Benchmark for C4HF3N2O (P21/c)

### Volume
| source | value | notes |
|---|---|---|
| r²SCAN+rVV10 | 10.79 Å³/atom | calculated |
| lab | 11.40 Å³/atom | 120 K, diffraction |